First-principles data

- β-brass (CuZn) (space group Pm-3m): optB86b-vdW lattice parameter a 2.937 Å; vs experiment: a = 2.95 Å (β' (β-brass), CsCl type, 298 K)
- bowieite (Rh₂S₃), on the r2SCAN structure: r2SCAN0 calculated direct gap E_g^dir 1.92 eV; vs experiment: band gap 0.8 eV (300 K, thermal activation)
- tetragonal Mo5Si3 (space group I4/mcm): r2SCAN+D4 ΔE_f -0.43 eV atom⁻¹; vs experiment: formation enthalpy -285 kJ/mol, or -0.369 eV/atom (298 K)
- C₂CaK₂O₆ (space group #166): optB86b-vdW isotropic modulus of rigidity 22.8 GPa, tensile modulus (isotropic) 59.8 GPa, isotropic transverse contraction ratio 0.311, C11 128 GPa, C12 42.0 GPa, C13 32.4 GPa
- rocksalt CZr, on the r2SCAN structure: RPA compression modulus 231 GPa; vs experiment: bulk modulus 214.2 GPa (NaCl type (B1), 298 K, porous sample, density 6.118 g/cm3)
- zircon-type HoO₄V: r²SCAN lattice parameter a 7.091 Å, lattice constant c 6.258 Å; vs experiment: a = 7.06, c = 6.25 Å (diffraction)
- cubic GaSe₈V₄: r²SCAN cell volume per atom 20.4 A^3/atom; vs experiment: volume 20.02 Å³/atom (diffraction)
- zinc-blende AlAs (space group F-43m): optB86b-vdW calculated E_gap 1.51 eV; vs experiment: band gap 2.1 eV (zinc blende, photoresponse of surface barrier contact)